## MnAgRb2F6 (space group Fm-3m), +1.6% strain applied along the [111] axis
vdW-DF-cx results
magnetic moment: 0.40 μB/atom

## VLi2Te2 (space group P-4m2)
r2SCAN results
magnetic moment: 0.60 μB/atom

## CdMnTe2 (space group Cm), +1.5% uniaxial strain along [100]
PBEsol results
magnetic moment: 0.00 μB/atom

## Mn (space group I4/mmm)
PBE results
magnetic moment: 0.00 μB/atom

## hcp Co, +1% strain applied along the [0001] axis
LDA results
magnetic moment: 1.53 μB/atom
expt.: unstrained Co (P63/mmc): saturation moment per atom = 1.72 μB (single crystal, Magnetization curves down to 2.4 K)

## PtPd2Fe (space group Fmmm), AFM stacking of FM (100) layers
BLYP results
magnetic moment: 0.00 μB/atom

## NbMo2ReS8 (space group P-6m2), -2.25% biaxial strain in the (0001) plane, other dimensions held
PBE+D3(BJ) results
magnetic moment: 0.00 μB/atom

## ramsdellite MnO2 (space group Pnma)
PBE+D3(BJ) results
remark: not the ground state
magnetic moment: 1.00 μB/atom

## MnLiO2 (space group R3m)
r2SCAN+rVV10 results
remark: not the ground state
magnetic moment: 1.00 μB/atom

## SnVSSe3 (space group P3m1)
r2SCAN+rVV10 results
magnetic moment: 0.18 μB/atom

## Fe17Sc2C3 (space group R-3m), +2.4% strain along the [0001] axis, no transverse cell relaxation
revPBE results
magnetic moment: 1.39 μB/atom

## Ni2Co4Ir (space group Cm), +1.8% shear, axes [100] and [010]
LDA results
magnetic moment: 0.94 μB/atom

## wolframite WNiO4, +1% strain applied along the [100] axis
B3LYP results
remark: not the ground state
magnetic moment: 0.33 μB/atom

## Fe2Rb2CsF7 (space group I4/mmm)
r2SCAN results
magnetic moment: 0.00 μB/atom

## rutile-type VF2, (001) in-plane biaxial strain of -0.5%
mBJ results
magnetic moment: 1.00 μB/atom

## Ni6CoMn (space group Pmm2), +4.5% strain applied along the [001] axis
AM05 results
magnetic moment: 1.10 μB/atom

## Fe4Hg3O6F6 (space group I-42m)
r2SCAN results
magnetic moment: 0.00 μB/atom

## Co2YLaO6 (space group P-3m1)
r2SCAN results
remark: not the ground state
magnetic moment: 0.43 μB/atom

## rhombohedral AlNdO3
PBE results
magnetic moment: 0.60 μB/atom

## alpha-Eu2GeS4
PBE+U results
magnetic moment: 2.00 μB/atom

## LaCeTe6, nanosheet, biaxially strained in plane by -1%
PBEsol results
remark: doubtful
magnetic moment: 0.08 μB/atom

## NiPd (space group Pm-3m)
LDA results
magnetic moment: 0.35 μB/atom

## VCoSr2O6 (space group P4/mmm), pressurized to 8 GPa
LDA results
remark: doubtful
magnetic moment: 0.16 μB/atom

## SnIn2CuO6 (space group P-6m2), pressurized to 10 GPa
PBEsol results
magnetic moment: 0.10 μB/atom